1. Sn$_{2}$S$_{3}$Se (Cm), 2D sheet, 2 layers: PBE+D3(BJ) cleavage energy 0.35 J m-2
2. Ba$_{2}$SeS (P4/mmm): PBEsol+D3 incompressibility 44 GPa
3. BiSbTe3 (R3m), sheet, 3 layers: PBE0@PBE theoretical bandgap 0.96 eV
4. AlB$_{3}$N$_{4}$, 2D sheet: DFT-PBE conduction band minimum below the vacuum level 1.51 eV
5. Ba (Fm-3m): DFT-r2SCAN DOS near E$_{F}$ (about ±0.2 eV) 1.456 states/eV per atom, average band velocity magnitude at E$_{F}$ 2.243 10⁵ m/s
6. MgCrO4 (I41/amd), (110) surface, 7.0 Å film: MACE-MPA-0 (machine-learned potential) E$_{surf}$ 0.56 J m-2
7. NbMoN$_{2}$ (P$\bar{6}$m2), (11$\bar{2}$0)-oriented surface, 7.3 Å film: DFT-PBEsol mean nearest-neighbour (NN) spacing 2.078 Å, extent of the slab's atomic coordinates along the surface normal 5.836 Å, shortest interatomic contact 2.016 Å
8. InGa3Se2S2 (P3m1), Ge substituting for In, 1 in 4: PBE+D3(BJ) substitutional energy 1.35 eV
9. In$_{2}$Ga$_{2}$SSe$_{3}$ (P3m1), Ge-for-Ga substitution (GeGa) (next to 1 In and 3 Se), under +1% of biaxial strain in the (0001) plane (on the ordered crystal's own axes), 1 in 8: r2SCAN+rVV10 substitutional energy 1.66 eV
10. GaSe (gallium(II) selenide), 2D sheet: HSE06@PBE conduction band minimum below the vacuum level 3.26 eV
11. Ni (nickel), thin (111)-oriented layer, about 14 Å thick, with Ru for the outermost Ni: DFT (LDA) theoretical bandgap 0.00 eV
12. Chevrel-phase Mo$_{6}$SnS$_{8}$, neutral Sn on the Mo site (SnMo), 30-atom cell, from the pure elements: DFT-PBE formation enthalpy 2.96 eV
13. TaWO4 (Cmmm): DFT (LDA) (remark: doubtful: it includes the strain energy of another functional's geometry) E$_{f}$ -2.60 eV per atom
14. Hf$_{3}$Zr$_{2}$N$_{5}$ (Immm), C-for-N substitution (CN) (site 3 of 3), 20% C: DFT-PBEsol unit-cell parameter a 3.213 Å, unit-cell edge length b 4.538 Å, c-axis lattice parameter 16.06 Å, ⟨d⟩ from the doped site to its 6 NNs 2.268 Å, ΔV/V (per-atom volumes) 1.648 %
15. MnFeS$_{2}$O$_{8}$ (C2/m): DFT-PBEsol net spin moment 0.75 μB per atom
16. CuTaS$_{3}$ (Pnma): DFT-HSE06 theoretical largest energy gap near the Fermi level 1.185 eV, theoretical energy gap between occupied and unoccupied states 1.185 eV [observed: optical gap 1.0 eV (roughly, at an unstated temperature, by diffuse reflectance, on a powder)]